DFT results

DFT (LDA) predicts that SrN2 [I4/mmm, No. 139] has a volume of 14.3 Å³ per atom.

HSE06+D3(BJ) gives rhombohedral Sb2Te3 [R-3m, No. 166] (+3.6% shear deformation between [1-100] and [11-20]) an E_strained − E_unstrained of 4.909 meV per atom and a shear stress τ of 1.237 GPa.

optB86b-vdW predicts that ordered W0.25Mo0.75Se2 [P-6m2, No. 187] has a volume of 20.5 Å³ per atom.

DFT (PBEsol) predicts that Bi2O3 [Fdd2, No. 43] (remark: without LO-TO splitting) has a highest-frequency Γ mode without LO–TO splitting of 624 cm^-1.

hybrid DFT (HSE06) gives AuSnAs [P3m1] a lowest ω_opt(Γ) (< 0 if imaginary) of 88.55 cm^-1.

AM05+U gives ZnSiGeO5 [C2/c] (remark: doubtful) a hole effective mass mh* harmonically averaged over directions of 2.494 m_e.

As measured, BN (phase not stated) has a band gap of 5.9 eV (298 K). r²SCANh predicts that BN [Fmm2, No. 42] has a theoretical energy band gap of 4.67 eV.

DFT (r2SCAN) gives ScSb [P63/mmc] (at 2 GPa) a (V − V0)/V0 of -2.694 %.

As measured, unstrained Lu (hcp, P63/mmc) has a density of 9.84 g/cm³. As measured, unstrained Lu (α, hP2, P63/mmc) has a = 3.505, c = 5.549 Å (298 K). DFT (r2SCAN) gives hexagonal close-packed Lu ((11-20) in-plane biaxial strain of +1%) a cell length a of 3.527 angstrom, a unit-cell edge length c of 5.505 angstrom, a crystal density of 9.876 g/cm³, a mean NN distance of 3.419 angstrom, a shortest Lu nearest-neighbour distance of 3.419 angstrom and a largest Lu–ligand distance in the first coordination shell of 3.527 angstrom.

r²SCAN-L gives CaAgCuSi2 [I-4m2] (at 3 GPa) a volume of 17.2 Å³ per atom.

DFT (PBEsol) gives AlCa2AsO6 [Fm-3m, No. 225] (fixed Sr2AlAsO6 cell) (remark: without LO-TO splitting) a highest-frequency Γ mode without LO–TO splitting of 793 cm^-1.

hybrid DFT (HSE06) gives RhPtSi [F-43m, No. 216] (remark: without LO-TO splitting) a highest-frequency Γ mode without LO–TO splitting of 356 cm^-1.

As measured, Co2B (I4/mcm) has a net moment of 0.54 μB/atom (at a low temperature, by magnetometry, on a single crystal). DFT (r2SCAN) predicts that Co2B [I4/mcm, No. 140] ((001) in-plane biaxial strain of +0.8%) has a magnetic moment of 0.89 μB per atom.

SCAN predicts that AlScAg2O4 [P-3m1, No. 164] (1/1 superlattice) (remark: doubtful) has a hole effective mass mh* harmonically averaged over directions of 0.781 m_e.

vdW-DF-C09 gives Cs4In4PoTe3 [I4mm] an enthalpy of formation of -0.67 eV per atom.

r²SCAN50 gives ordered CdS0.75Se0.125Te0.125 [R3m, No. 160] (+2% uniaxial strain parallel to [0001]) a theoretical direct band gap of 2.686 eV, an E_strained − E_unstrained of 2.482 meV per atom and a uniaxial stress (tension positive) of 1.527 GPa.